Simulation summary

Formula  Space group  Functional  Volume [Å³/atom]  experimental value
RbAuThTe3  Cmcm  r2SCAN+rVV10  34.4  -
Li5Co3O8  P1, triclinic  r2SCAN+U  7.9  -
C6H8KN5O2  C2/c, monoclinic  r2SCAN+rVV10  10.6  volume 11.26 Å³/atom (298 K, diffraction)
Zr2AuZn  I4/mmm, tetragonal  r²SCAN  19.0  -